r2SCAN+rVV10 gives NaAlTe2 (space group I4/mcm) (remark: without LO-TO splitting) a highest zone-center phonon of 346 cm⁻¹.
r2SCAN gives Sr3CaB8O16 (space group Pba2) (remark: without LO-TO splitting) a highest zone-center phonon of 1598 cm⁻¹.
r2SCAN gives Ag2Cr3Hf4Si3O24 (space group Pnc2) (remark: without LO-TO splitting) a highest zone-center phonon of 1111 cm⁻¹.
r2SCAN gives Hf3Ti2GeO12 (space group I41/a) (remark: without LO-TO splitting) a highest zone-center phonon of 789 cm⁻¹.
r2SCAN gives BaGd2O4 (space group Pnma) (remark: without LO-TO splitting) a highest zone-center phonon of 562 cm⁻¹.
HSE06 predicts that Ba2WO5 (space group Pnma) (remark: without LO-TO splitting) has a highest zone-center phonon of 864 cm⁻¹.
r2SCANh gives PbTi3O7 (space group I-4m2) (remark: without LO-TO splitting) a highest zone-center phonon of 650 cm⁻¹.
r2SCANh gives RbNbO3 (space group Cmcm) (remark: without LO-TO splitting) a highest zone-center phonon of 898 cm⁻¹.
r2SCANh predicts that La3N2F3 (space group C2/m) (remark: without LO-TO splitting) has a highest zone-center phonon of 622 cm⁻¹.
r2SCAN+U predicts that Cr4Ti5GeO18 (space group P-1) (remark: without LO-TO splitting) has a highest zone-center phonon of 835 cm⁻¹.
r2SCAN+U predicts that CoSnTa2O8 (space group Immm) (remark: without LO-TO splitting) has a highest zone-center phonon of 822 cm⁻¹.
HSE06 predicts that ThTi3O8 (space group P2/c) (remark: without LO-TO splitting) has a highest zone-center phonon of 844 cm⁻¹.
r2SCAN gives ZnSi2O5 (space group Pnnm) (remark: without LO-TO splitting) a highest zone-center phonon of 1229 cm⁻¹.
HSE06 predicts that BaCO3 (space group Pmmn) (remark: without LO-TO splitting) has a highest zone-center phonon of 1495 cm⁻¹. In the lab, BaCO3 (Pnma) shows a highest zone-centre phonon of 1520 cm⁻¹ (unpolarised Raman).
r2SCAN+U gives CaVO3 (space group P-1) (remark: without LO-TO splitting) a highest zone-center phonon of 708 cm⁻¹.
HSE06 predicts that Cu2Ti3Nb2O12 (space group C2) (remark: without LO-TO splitting) has a highest zone-center phonon of 970 cm⁻¹.
r2SCAN predicts that Li8Al6Ti6TaNb9O50 (space group P1) (remark: without LO-TO splitting) has a highest zone-center phonon of 1057 cm⁻¹.
r2SCAN predicts that Ti2GeO6 (space group Pnnm) (remark: without LO-TO splitting) has a highest zone-center phonon of 830 cm⁻¹.
r2SCAN predicts that Na2W2O7 (space group Ima2) (remark: without LO-TO splitting) has a highest zone-center phonon of 995 cm⁻¹.
r2SCAN+rVV10 gives RbInS2 (space group C2/c) (remark: without LO-TO splitting) a highest zone-center phonon of 352 cm⁻¹.
HSE06 gives GeSiB2As4O13 (space group P21) (remark: without LO-TO splitting) a highest zone-center phonon of 1444 cm⁻¹.
r2SCAN+rVV10 predicts that Pb2Te3 (space group C2/c) (remark: without LO-TO splitting) has a highest zone-center phonon of 164 cm⁻¹.
r2SCAN+U gives FeTi4Ge2TaO16 (space group C2/m) (remark: without LO-TO splitting) a highest zone-center phonon of 846 cm⁻¹.
HSEsol predicts that Cd4Se3S (space group Pmn21) (remark: without LO-TO splitting) has a highest zone-center phonon of 276 cm⁻¹.
r2SCAN gives MnInAlS4 (space group I-4) (remark: without LO-TO splitting) a highest zone-center phonon of 430 cm⁻¹.
r2SCAN+rVV10 predicts that KGaTe2 (space group I4/mcm) (remark: without LO-TO splitting) has a highest zone-center phonon of 229 cm⁻¹.
r2SCAN predicts that BAsO3 (space group P212121) (remark: without LO-TO splitting) has a highest zone-center phonon of 1372 cm⁻¹.
r2SCAN0 gives Cs4Re2O9 (space group P4/n) (remark: without LO-TO splitting) a highest zone-center phonon of 1052 cm⁻¹.
r2SCAN predicts that GdB3O6 (space group C2/c) (remark: without LO-TO splitting) has a highest zone-center phonon of 1440 cm⁻¹.
PBEsol predicts that Pb2InPaS6 (space group P21/c) (remark: without LO-TO splitting) has a highest zone-center phonon of 363 cm⁻¹.
r2SCANh gives Sn3GeS4 (space group R3) (remark: without LO-TO splitting) a highest zone-center phonon of 291 cm⁻¹.
r2SCAN+U predicts that MgVO3 (space group Pnma) (remark: without LO-TO splitting) has a highest zone-center phonon of 759 cm⁻¹.